{"compound": "Y2FeGa6", "space_group": "Fm-3m, No. 225", "system": "(111) surface, film thickness 9.9 Å", "method": "hybrid DFT (HSE06)", "computed E_gap [eV]": 0.0}
{"compound": "LaRhPdSbAs", "space_group": "P4/nmm", "system": "(100) surface, 8.9 Å film", "method": "hybrid DFT (HSE06)", "computed E_gap [eV]": 0.0}
{"compound": "VGa2", "space_group": "Fddd", "method": "DFT (PBEsol)", "computed E_gap [eV]": 0.0}
{"compound": "Sc4Zn", "space_group": "I4/mmm, No. 139", "method": "HSE12", "computed E_gap [eV]": 0.0}
{"compound": "ordered NiGa0.8Al0.2", "space_group": "P4/mmm, No. 123", "system": "(110) surface, film thickness 8.2 Å", "method": "hybrid DFT (HSE06)", "computed E_gap [eV]": 0.0}
{"compound": "Ir3Co", "space_group": "I4/mmm, No. 139", "system": "(100) surface, film thickness 7.5 Å", "method": "DFT-LDA", "computed E_gap [eV]": 0.0}
{"compound": "CrCuAl", "space_group": "P4/nmm, No. 129", "system": "(001) surface, film thickness 8.4 Å", "method": "HSE12s", "computed E_gap [eV]": 0.0}
{"compound": "Mg2CdTe3", "space_group": "Cc, No. 9", "system": "(010) surface, film thickness 20.5 Å", "method": "r²SCAN+D3(BJ)-ATM", "computed E_gap [eV]": 2.5}
{"compound": "Al2BAs3", "space_group": "I-4m2, No. 119", "system": "(100) surface, film thickness 3.8 Å", "method": "N12-SX", "computed E_gap [eV]": 1.9}
{"compound": "WFe2Al", "space_group": "P4/mmm, No. 123", "method": "BLYP", "computed E_gap [eV]": 0.0}
{"compound": "LaInZnTe3", "space_group": "P21/m", "method": "DFT (r2SCAN)", "computed E_gap [eV]": 0.8}
{"compound": "Ga2Al2NP3", "space_group": "P3m1, No. 156", "system": "(11-20) surface, film thickness 7.3 Å", "method": "hybrid DFT (HSE06)", "computed E_gap [eV]": 2.4}
{"compound": "Cs2CeCl6", "space_group": "P-3m1, No. 164", "method": "N12-SX", "computed E_gap [eV]": 4.0}
{"compound": "PdNi4", "space_group": "I4/m", "system": "(110) surface, 12.0 Å film", "method": "DFT (PBEsol)", "computed E_gap [eV]": 0.0}
{"compound": "Pt6Ni5P", "space_group": "Immm, No. 71", "method": "HSE12s", "computed E_gap [eV]": 0.0}
{"compound": "HfNbMn2", "space_group": "P4/mmm", "system": "(110) surface, 4.3 Å film", "method": "DFT-LDA", "computed E_gap [eV]": 0.0}
{"compound": "rock-salt AgBr", "space_group": "Fm-3m, No. 225", "system": "(001) surface, film thickness 14.2 Å", "method": "DFT (r2SCAN)", "computed E_gap [eV]": 1.3, "expt.": "bulk AgBr (Fm-3m): band gap = 2.5 eV (powder, UV-vis diffuse reflectance)"}
{"compound": "MgAu2AgAl2", "space_group": "P-3m1, No. 164", "system": "(10-10) surface, film thickness 7.8 Å", "method": "DFT (PBEsol)", "computed E_gap [eV]": 0.0}
{"compound": "Cd2SnS4", "space_group": "I-42m, No. 121", "method": "MS2", "computed E_gap [eV]": 2.1}
{"compound": "WTiC2", "space_group": "P31m, No. 157", "method": "HISS", "computed E_gap [eV]": 0.0}
{"compound": "Ga2AlPAs2", "space_group": "Imm2, No. 44", "method": "MS2", "computed E_gap [eV]": 1.6}
{"compound": "Ag5Al", "space_group": "Cmmm, No. 65", "system": "(010) surface, film thickness 18.1 Å", "method": "DFT (r2SCAN)", "computed E_gap [eV]": 0.0}
{"compound": "HfPd6Zn5", "space_group": "Cmmm, No. 65", "system": "(010) surface, film thickness 6.0 Å", "method": "hybrid DFT (HSE06)", "computed E_gap [eV]": 0.0}
{"compound": "Sc7Ga5Ge6O30", "space_group": "P1, No. 1", "method": "r²SCAN+rVV10", "computed E_gap [eV]": 4.0}
{"compound": "SrS", "system": "(001)-cut slab, thickness ~15 Å, Zn replacing the outermost Sr atoms", "method": "HSEsol", "computed E_gap [eV]": 1.0}
{"compound": "Fe6Pd3PtNi4", "space_group": "P1, No. 1", "method": "HSE03", "computed E_gap [eV]": 0.0}
{"compound": "ScTaS4", "space_group": "P2/m", "system": "sheet, 2 layers", "method": "HSE06+D3", "computed E_gap [eV]": 0.8}
{"compound": "PtAuAgZn", "space_group": "P4mm, No. 99", "method": "HSEsol+SOC", "computed E_gap [eV]": 0.0}
{"compound": "RuAl8", "space_group": "I4/mmm, No. 139", "system": "(001) surface, film thickness 7.8 Å", "method": "DFT-LDA", "computed E_gap [eV]": 0.0}
{"compound": "VRhNiZn", "space_group": "P4mm, No. 99", "system": "(110) surface, film thickness 5.7 Å", "method": "hybrid DFT (HSE06)", "computed E_gap [eV]": 0.0}
{"compound": "Pb4SeTeS2", "space_group": "Cmmm, No. 65", "method": "B1WC", "computed E_gap [eV]": 0.7}
{"compound": "PdTl2Br2Cl4", "space_group": "I4/mmm, No. 139", "method": "DFT-LDA", "computed E_gap [eV]": 0.7}